Computed values

| formula | space group | theory | remark | average volume per atom [Å³ per atom] | experimental value |
|---|---|---|---|---|---|
| BiTeI | P3m1, no. 156 | revTPSS | - | 39.9 | - |
| Ag2WO4 | Pnn2, no. 34 | r²SCAN+rVV10 | - | 13.1 | - |
| YbTe | Fm-3m, no. 225 | revTPSS | - | 29.6 | volume = 32.31 Å³/atom (diffraction) |
| defect chalcopyrite ZnIn2Te4 | - | r2SCAN | - | 34.4 | - |
| C14 Laves phase NbFe2 | - | PET-OMATPES (a learned potential that was trained on r²SCAN), at its own relaxed structure and not DFT's | - | 13.7 | - |
| AlB2-type HfB2 | P6/mmm, no. 191 | r²SCANh | - | 9.9 | volume = 9.90 Å³/atom (diffraction) |
| rocksalt YS | - | r²SCAN+D4 | - | 20.9 | volume = 20.65 Å³/atom (diffraction) |
| α-Mg3Bi2 | - | PBEsol | - | 27.6 | - |
| hcp Gd | P63/mmc | r²SCAN+D4 | - | 33.5 | volume = 33.05 Å³/atom (106 K, diffraction) |
| Rb3Ti3O(PO4)3(P2O7) | Pca21, no. 29 | MS2 | - | 13.9 | - |
| 1T-ZrS2 | P-3m1, no. 164 | BLYP | it relaxed far from the starting structure | 44.6 | - |
| KH3Se2O6 | Pbcn, no. 60 | r2SCAN | - | 13.3 | - |
| cooperite (PtS) | - | SCAN | - | 18.4 | volume = 18.36 Å³/atom (diffraction) |
| Na3Sn2ClF6 | R-3c, no. 167 | r2SCAN | - | 16.9 | - |
| Ho-211 (BaHo2CuO5) | - | HSE06 | - | 13.5 | volume = 13.67 Å³/atom (diffraction) |
| AlB2-type MnB2 | P6/mmm | MACE-MPA-0 (a learned potential that was trained on PBE), at its own relaxed structure and not DFT's | - | 7.1 | volume = 7.92 Å³/atom (diffraction) |
| MnP-type PdGe | Pnma, no. 62 | HSE06 | - | 15.9 | volume = 15.75 Å³/atom (diffraction) |
| fluorite-type CoSi2 | Fm-3m | HSE06+D3 | - | 12.0 | volume = 12.87 Å³/atom (diffraction) |
| Pd2HfGa | Fm-3m, no. 225 | r2SCAN | - | 16.1 | - |
| Hg7InS6Cl5 | P-1, no. 2 | BEEF-vdW | - | 28.8 | volume = 25.02 Å³/atom (293 K, diffraction) |
| B1 GdAs | - | r²SCANh | - | 25.6 | volume = 25.08 Å³/atom (diffraction) |
| EuIn2As2 | P63/mmc, no. 194 | r²SCAN+D4 | - | 27.5 | volume = 27.42 Å³/atom (90 K, diffraction) |
| TiAl3-type TaPd3 | - | HSEsol | - | 14.7 | volume = 15.01 Å³/atom (diffraction) |
| VCo3 | P63/mmc, no. 194 | BLYP | - | 11.3 | VCo3 (P6/mmm): volume = 11.21 Å³/atom (diffraction) |
| epsilon-Cu3Sn | Cmcm, no. 63 | OFR2 | - | 13.8 | volume = 14.29 Å³/atom (293 K, diffraction) |
| cubic TaN | - | revTPSS | - | 10.6 | TaN (P6/mmm): volume = 11.28 Å³/atom (diffraction) |
| ReCl3 | R-3m, no. 166 | BLYP | it relaxed far from the starting structure | 54.8 | volume = 26.13 Å³/atom (diffraction) |
| orthorhombic CaTa2O6 | - | r²SCAN+rVV10 | - | 12.3 | volume = 12.41 Å³/atom (diffraction) |
| Pd3P2S8 | P-3m1, no. 164 | HSEsol | - | 23.6 | volume = 22.54 Å³/atom (diffraction) |
| tetragonal SnO | - | BLYP | it relaxed far from the starting structure | 46.8 | volume = 18.13 Å³/atom (296 K, diffraction) |
| BaB6 | Pm-3m | PBE | - | 11.1 | volume = 11.11 Å³/atom (diffraction) |
| MgZn2-type HfMn2 | - | rev-vdW-DF2 | - | 13.8 | volume = 14.79 Å³/atom (diffraction) |